DFT results

Crystal & Space group & Case & Theory & Remark & Result & experimental value \\
\hline
orthorhombic SrPbHf2O6 & Pmm2 & - & LAK & - & E_f -3.35 eV atom⁻¹ & - \\
monoclinic MgZn5O6 & Cm & -2.4% uniaxial deformation along [100] & DFT-PBE & - & electron band mass 0.19 mₑ & - \\
β-titanium & - & at a pressure of 5 GPa & DFT (LDA) & - & near-Fermi-level density of states (DOS, window half-width ≈ 0.2 eV) 1.902 states/eV per atom; mean magnitude of the group velocity on the Fermi surface 3.465 10⁵ m/s & - \\
rhombohedral barium titanium oxide & - & - & DFT-PBE & - & mean atomic volume 13.5 Å³ per atom & volume 12.83 Å³/atom (diffraction) \\
In3AlN4 & R3m & - & DFT-PBEsol & - & volumetric mass density 6.250 g/cm^3; ⟨dNN⟩ 2.051 Å; a-axis lattice constant 3.414 Å; unit-cell parameter c 33.76 Å; Al-site bond length averaged over the 4 nearest neighbours 1.996 Å & - \\
monoclinic HfSnS3Se & Cm & (001)-plane biaxial strain: +1% & PBE+D3(BJ) & - & a-axis lattice constant 13.35 Å; length of lattice vector b 3.701 Å; unit-cell parameter c 6.427 Å; volumetric mass density 5.585 g/cm^3; ⟨dNN⟩ 2.576 Å; shortest S–neighbor distance in the first coordination shell 2.541 Å & - \\
Cu2Mn2AsSb & P4mm & -2.4% uniaxial strain along [001] & DFT-PBEsol & not the ground state & mean atomic volume 15.2 Å³ per atom & - \\
rhombohedral In2GaAlS6 & R3 & - & DFT-PBE & - & E_f -0.63 eV atom⁻¹ & - \\
monoclinic W2MoSi6 & C2/m & +1.5% uniaxial deformation along [100] & DFT-PBEsol & - & mean atomic volume 13.5 Å³ per atom & - \\
monoclinic RuBi2FeO6 & C2/m & - & DFT-PBEsol & doubtful & maximum site-projected spin moment 3.044 μB & - \\
orthorhombic HfCoIrSi2 & Cmme & - & DFT (LDA) & doubtful: it includes the strain energy of another functional's geometry & E_f -0.87 eV atom⁻¹ & - \\
Pt4GeSi3 & Pm & -2% uniaxial strain along [100] & DFT (LDA) & - & mean atomic volume 15.0 Å³ per atom & - \\